DFT-r2SCAN run on BiPuLi in Pnma finished: volume = 25.3 Å³ per atom
DFT-r2SCAN run on FeCo3Ge in Cmcm finished: volume = 11.4 Å³ per atom
DFT-r2SCAN run on orthorhombic FeNdO3 finished: volume = 11.8 Å³ per atom [observed: volume 11.82 Å³/atom (293 K, diffraction)]
r2SCAN+rVV10 run on Bi16CuMg7Ca16 in P1 finished: volume = 30.4 Å³ per atom
DFT-r2SCAN run on Pt5Ba8 in Amm2 finished: volume = 35.1 Å³ per atom
DFT-HSE06 run on HAsO3 in P2_1/c finished: volume = 13.5 Å³ per atom
DFT-r2SCAN run on AlCoV in Cmcm finished: volume = 12.1 Å³ per atom
DFT-r2SCAN run on defect chalcopyrite Al2CdS4 finished: volume = 22.7 Å³ per atom [observed: volume 22.82 Å³/atom (diffraction)]
revTPSS run on Nb2N3 in Pnma finished: volume = 10.0 Å³ per atom
DFT (LDA) run on TiHoGe in P4/nmm finished: volume = 19.4 Å³ per atom [observed: volume 20.34 Å³/atom (diffraction)]
DFT-r2SCAN run on AuTa2 in P4_2/mnm finished: volume = 17.5 Å³ per atom
DFT-r2SCAN run on AuLa4LiO8 in Cmmm finished: volume = 14.8 Å³ per atom [observed: volume 14.80 Å³/atom (diffraction)]